First-principles data

HSE06 gives BaSi2 in P4332 (-2.4% biaxial strain in the (001) plane) a computed VBM–CBM gap of 0.27 eV. Experiment gives unstrained BaSi2 (Pnma) a band gap of 1.24 eV (diffuse reflectance).
SCAN gives Ir3 Nb1 in Pm-3m, cubic a volume per atom of 14.3 Å3/atom. When it is measured, the volume is 14.72 Å³/atom (diffraction).
MACE-MPA-0 (machine-learned potential) predicts that Be2 P4 Si1 Sn1 in I-4, tetragonal (+1% equibiaxial strain in (001)) has a strain energy of 1.340 meV/atom and a mean in-plane stress (negative in compression) of 1.157 GPa.
PET-OMat-S (machine-learned potential) gives Au1 Ba1 P1 in I4_1md, tetragonal an elastic modulus C44 of 26.18 GPa, a Poisson's ratio (Hill) of 0.298, a longitudinal wave velocity of the polycrystalline aggregate of 3.592 km s⁻¹, a transverse acoustic velocity v_T in polycrystalline form of 1.925 km s⁻¹ and a Debye temperature from elastic constants of 215.4 K.
PBEsol gives K1 N4 Na1 Ti1 W1 in I-4, tetragonal a volume per atom of 15.9 Å3/atom.
PBEsol predicts that Al1 As2 Ga2 P1 in I-4m2, tetragonal (+3% axial strain along [100] at fixed cross-section) (remark: doubtful) has a mean high-frequency relative permittivity of 11.62 and a directionally averaged long-wavelength refractive index of 3.409.
HISS predicts that Ti2V2CN3 in Cmmm has an average DOS within approximately ±0.2 eV of the Fermi level of 0.250 states/eV per atom.
PBEsol gives B1 La1 S3 in C2/m, monoclinic a lowest zone-centre optic mode frequency (negative when imaginary) of 73.23 1/cm, a mean high-frequency relative permittivity of 8.050 and a directionally averaged long-wavelength refractive index of 2.837.
MACE-MPA-0 (machine-learned potential) gives K2MgSnS4 in I-42m a K_0 of 26 GPa.
GFN1-xTB (tight binding) gives C1 Ge4 in R3m, rhombohedral (+3% equibiaxial strain in (0001)) an average DOS within approximately ±0.2 eV of the Fermi level of 0.144 states/eV per atom, a strain energy of 15.96 meV/atom and a mean in-plane stress (negative in compression) of 4.406 GPa.
LDA gives Br2 Ga1 I1 in P-1, triclinic (under 8 GPa) a volume per atom of 24.3 Å3/atom.
r2SCAN predicts that Ca2 Hg1 S4 Zn1 in R3m, rhombohedral has a mean high-frequency relative permittivity of 4.968 and a directionally averaged long-wavelength refractive index of 2.229.
HSE06 gives Ag1 F2 Na1 in P6_3/mmc, hexagonal a computed VBM–CBM gap of 3.41 eV.
BEEF-vdW predicts that S4 Si1 Zn2 in Fd-3m, cubic has a maximum phonon frequency at Γ (simulation cell) of 413.9 1/cm, a Poisson's ratio (Hill) of 0.339, a longitudinal wave velocity of the polycrystalline aggregate of 5.687 km s⁻¹, a transverse acoustic velocity v_T in polycrystalline form of 2.804 km s⁻¹ and a Debye temperature from elastic constants of 354.9 K.
PBEsol predicts that B1 Mg3 N3 in P4/mmm, tetragonal (-1.5% equibiaxial strain in (001)) has a volume per atom of 10.4 Å3/atom. When unstrained B1 Mg3 N3 (P63/mmc) is measured, the volume is 12.46 Å³/atom (diffraction).
LAK gives CoNi2Ga in P4/mmm (on the lattice of PtNi2Ga) a net magnetic moment μ of 0.63 μB per atom.
PBEsol gives Ca5 O6 Sr1 in C2/m, monoclinic (-1% equibiaxial strain in (001)) a volume per atom of 13.9 Å3/atom.
PBEsol predicts that Ni3 Pt2 in R-3m, rhombohedral has a volume per atom of 12.6 Å3/atom.
vdW-DF-C09 gives Pt6CuSb in Fm-3m a volume per atom of 15.5 Å3/atom.
r2SCAN predicts that S1 Se2 Y2 in Immm, orthorhombic (under biaxial strain of +3% in the (100) plane, other dimensions fixed) has a strain energy of 18.39 meV/atom and a mean in-plane stress (negative in compression) of 3.308 GPa.
LDA gives K2 O4 Te1 in I4/mmm, tetragonal a mean high-frequency relative permittivity of 3.531, a directionally averaged long-wavelength refractive index of 1.879 and a birefringence Δn (n_e − n_o) of -0.152.
r2SCAN predicts that Cl5 Cs1 Na4 in Immm, orthorhombic has an effective mass of electrons of 0.43 m_e.
DD-PBE0 predicts that Cs6OTe2 in P-3m1 has a computed VBM–CBM gap of 3.27 eV.
HSE06 predicts that As1 N3 Y4 in Pm-3m, cubic has a computed VBM–CBM gap of 0.23 eV.